First-principles data

Within r²SCAN, V4SbS8 (F-43m) is found to have a local magnetic moment on V of 1.69 Bohr magnetons.
Fe<sub>13</sub>Ge<sub>3</sub> (Pm-3m) was studied in r²SCAN, where its local magnetic moment on Ge equals -0.07 Bohr magnetons.
Within r²SCAN, CuCeLiCl<sub>6</sub> (P-1) is found to have a local magnetic moment on Ce of 0.71 Bohr magnetons and a local magnetic moment on Cu of -0.45 Bohr magnetons.
Within r2SCAN+U, NpPbTl<sub>2</sub>F<sub>8</sub> (I-4m2) is found to have a local magnetic moment on Np of 2.66 Bohr magnetons.
Within r²SCAN, Co4Ni4Pt5 (I4/m) is found to have a local magnetic moment on Co of 2.16 Bohr magnetons and a local magnetic moment on Ni of 0.86 Bohr magnetons.
HfMnKS<sub>3</sub> (Cmcm) was studied in r²SCAN, where its local magnetic moment on Mn equals 3.67 Bohr magnetons and its local magnetic moment on Hf equals -0.18 Bohr magnetons.
Zn<sub>3</sub>CuTa<sub>2</sub> (P6<sub>3</sub>/mmc) was studied in r²SCAN, where its local magnetic moment on Ta equals 0.15 Bohr magnetons and its local magnetic moment on Cu equals 0.03 Bohr magnetons.
Within r²SCAN, Cd<sub>2</sub>CaLiF<sub>8</sub> (Pmmm) is found to have a local magnetic moment on Cd of 0.04 Bohr magnetons.
PuNiRbS<sub>3</sub> (Cmcm) was studied in r²SCAN, where its local magnetic moment on Ni equals -1.05 Bohr magnetons and its local magnetic moment on Pu equals 4.25 Bohr magnetons.
Within r²SCAN, Zn<sub>2</sub>MoTi<sub>5</sub> (I4/mmm) is found to have a local magnetic moment on Mo of -0.28 Bohr magnetons.
Within r²SCAN, Zr<sub>4</sub>HfScGe<sub>4</sub> (P4/m) is found to have a local magnetic moment on Sc of 0.18 Bohr magnetons and a local magnetic moment on Zr of 0.07 Bohr magnetons.
Na9GdGe4S12 (C2) was studied in r²SCAN, where its local magnetic moment on Gd equals 6.97 Bohr magnetons.
Within r²SCAN, EuP₆N₁₂H₄ (No. 42) is found to have a local magnetic moment on Eu of 6.80 Bohr magnetons.
Ir<sub>5</sub>CoSc<sub>6</sub> (Cmmm) was studied in r²SCAN, where its local magnetic moment on Co equals 1.39 Bohr magnetons.
K<sub>2</sub>CuF<sub>4</sub> (potassium tetrafluorocuprate(II)) (Cmce) was studied in r2SCAN+U, where its local magnetic moment on Cu equals 0.79 Bohr magnetons.
CoCdLi<sub>2</sub>F<sub>6</sub> (R3) was studied in r2SCAN+U, where its local magnetic moment on Co equals 2.64 Bohr magnetons.
Within r2SCAN+U, PuFr<sub>2</sub>O<sub>2</sub>Cl<sub>4</sub> (C2/m) is found to have a local magnetic moment on Pu of 1.64 Bohr magnetons and a local magnetic moment on O of -0.11 Bohr magnetons.
AmCe<sub>2</sub>O<sub>6</sub> (P-3m1) was studied in r²SCAN, where its local magnetic moment on Ce equals 0.04 Bohr magnetons and its local magnetic moment on Am equals 4.82 Bohr magnetons.
Within r²SCAN, cubic Yb<sub>3</sub>KF<sub>10</sub> is found to have a local magnetic moment on Yb of 0.97 Bohr magnetons.
Within r²SCAN, CsTcH2F8 (P-1) is found to have a local magnetic moment on Tc of 1.08 Bohr magnetons.
Within r²SCAN, Rh<sub>2</sub>Co<sub>2</sub>Fe<sub>3</sub> (R-3m) is found to have a local magnetic moment on Co of 2.09 Bohr magnetons and a local magnetic moment on Rh of 1.03 Bohr magnetons.
Within r²SCAN, IrCeSr<sub>2</sub>O<sub>6</sub> (P2<sub>1</sub>/c) is found to have a local magnetic moment on Ir of 0.48 Bohr magnetons. As measured, IrCeSr2O6 (P21/c) has an ordered moment of 0.5 μB (for Ir, 4 K, neutron powder diffraction).
Ti<sub>4</sub>GdCa<sub>3</sub>O<sub>12</sub> (Pm) was studied in r2SCAN+U, where its local magnetic moment on Gd equals 6.85 Bohr magnetons.
Within r²SCAN, Ce<sub>2</sub>S<sub>3</sub>F (Ibam) is found to have a local magnetic moment on Ce of 0.55 Bohr magnetons.
Within r2SCAN+U, VSb4O12 (P1) is found to have a local magnetic moment on V of 0.78 Bohr magnetons.
Within r²SCAN, VK<sub>2</sub>S<sub>2</sub>F (P-3m1) is found to have a local magnetic moment on V of 1.80 Bohr magnetons.
CsAmSe2 (R-3m) was studied in r2SCAN+rVV10, where its local magnetic moment on Am equals 6.02 Bohr magnetons and its local magnetic moment on Se equals -0.14 Bohr magnetons.
Within r2SCAN+U, NpGaK<sub>2</sub>Cl<sub>6</sub> (R3) is found to have a local magnetic moment on Np of 3.70 Bohr magnetons.
NbMn<sub>2</sub>S<sub>6</sub> (C2/m) was studied in r2SCAN+rVV10, where its local magnetic moment on Mn equals 2.78 Bohr magnetons and its local magnetic moment on Nb equals -0.22 Bohr magnetons.
Within r2SCAN+rVV10, PuSrKCl<sub>6</sub> (P-31c) is found to have a local magnetic moment on Pu of 4.71 Bohr magnetons.
Within r²SCAN, Ti2CrGe2 (P4/mbm) is found to have a local magnetic moment on Ti of -0.59 Bohr magnetons and a local magnetic moment on Cr of 2.59 Bohr magnetons.
Within r²SCAN, Sc3NbO (Pm-3m) is found to have a local magnetic moment on Nb of 0.60 Bohr magnetons.